DFT (PBE) run on ordered ZnSe0.5Te0.5 (No. 156) finished: bulk modulus B = 49 GPa
SevenNet-l3i5 (machine-learned potential) run on MnTiN2 (manganese titanium nitride) (No. 194) (remark: not the ground state) finished: bulk modulus B = 254 GPa
MEAM (force field) run on PdNi7 (P2/m) finished: bulk modulus B = 188 GPa
PET-MAD-S 1.6 (machine-learned potential) run on Sc2GaN3 (scandium gallium nitride) (No. 123), lattice parameters set to Sc2AlN3 values finished: bulk modulus B = 240 GPa
PET-OMat-S (machine-learned potential) run on Hf3Nb3C2N4 (No. 12) finished: bulk modulus B = 260 GPa
DFT-LDA run on elemental ruthenium (No. 225) finished: bulk modulus B = 362 GPa; vs experiment: Ru (P63/mmc): bulk modulus 320.8 GPa (298 K, isothermal)
MACE-MPA-0 (machine-learned potential) run on intermetallic MnNi4 (No. 166) finished: bulk modulus B = 169 GPa
PET-OMat-S (machine-learned potential) run on hexagonal indium mononitride finished: bulk modulus B = 119 GPa; vs experiment: bulk modulus 126 GPa (wurtzite)
DFT (PBEsol) run on rock-salt lanthanum monosulphide finished: bulk modulus B = 90 GPa; vs experiment: bulk modulus 89 GPa (powder, synchrotron X-ray diffraction in a diamond anvil cell)
PBE+D3 run on wurtzite beryllium selenide (No. 186) (remark: doubtful) finished: bulk modulus B = 133 GPa; vs experiment: BeSe (zincblende, F-43m): bulk modulus 92 GPa
r2SCAN meta-GGA run on MgZr2As3Cl (P4/mmm) finished: bulk modulus B = 86 GPa
DFT (PBEsol) run on rock-salt GeC (Fm-3m) finished: bulk modulus B = 181 GPa
MACE-MPA-0 (machine-learned potential) run on NaTe2O6 (No. 227) finished: bulk modulus B = 83 GPa
MACE-MPA-0+D3(BJ) (machine-learned potential) run on Ge2CO6 (No. 5) finished: bulk modulus B = 81 GPa
GFN1-xTB (tight binding) run on Al3P2As (No. 8) finished: bulk modulus B = 69 GPa
SevenNet-l3i5 (machine-learned potential) run on ordered PbHf0.5Ti0.5O3 (No. 99) finished: bulk modulus B = 100 GPa
DFT (PBE) run on ordered InP0.5As0.25Sb0.25 (No. 160) finished: bulk modulus B = 49 GPa
SevenNet-l3i5 (machine-learned potential) run on CdO (Fm-3m) finished: bulk modulus B = 127 GPa; vs experiment: bulk modulus 140 GPa
DFT (PBEsol) run on zirconium orthogermanate (No. 119) finished: bulk modulus B = 180 GPa; vs experiment: ZrGeO4 (I41/a): bulk modulus 238 GPa
SevenNet-l3i5 (machine-learned potential) run on In5PAs2Sb2 (Imm2) finished: bulk modulus B = 43 GPa
DFT (PBE) run on ordered Sc0.75Al0.25N (No. 156), lattice parameters set to In3AlN4 values finished: bulk modulus B = 107 GPa
SevenNet-0 (machine-learned potential) run on intermetallic Co2Au (No. 139) finished: bulk modulus B = 121 GPa
PET-OMAD-S (machine-learned potential) run on vanadium(III) nitride (No. 194) finished: bulk modulus B = 322 GPa; vs experiment: VN (B1, Fm-3m): bulk modulus 268 GPa (film on MgO substrate, may not reflect bulk value)
MACE-MPA-0 (machine-learned potential) run on CoPt3Ge4 (cobalt platinum germanide) (No. 6) finished: bulk modulus B = 150 GPa
MACE-MPA-0+D3(BJ) (machine-learned potential) run on Ti2GeO6 (No. 5) finished: bulk modulus B = 14 GPa
PET-OMat-S (machine-learned potential) run on CdHg5Te6 (Pm) finished: bulk modulus B = 34 GPa
DFT (PBE) run on Zn3SSeTe (No. 156) finished: bulk modulus B = 54 GPa
MACE-MPA-0 (machine-learned potential) run on ordered Ga0.5Al0.5N (No. 156) finished: bulk modulus B = 169 GPa
DFT (PBE) run on intermetallic LiIrIn2 (No. 225) finished: bulk modulus B = 103 GPa
PET-OMat-S (machine-learned potential) run on Mg5Co9As7 (magnesium cobalt arsenide) (No. 174) finished: bulk modulus B = 125 GPa
MACE-MPA-0 (machine-learned potential) run on wurtzite cadmium(II) selenide (No. 186) finished: bulk modulus B = 39 GPa; vs experiment: bulk modulus 53 GPa
CHGNet 0.3.0 (machine-learned potential) run on Ni3Si (Pm-3m) finished: bulk modulus B = 217 GPa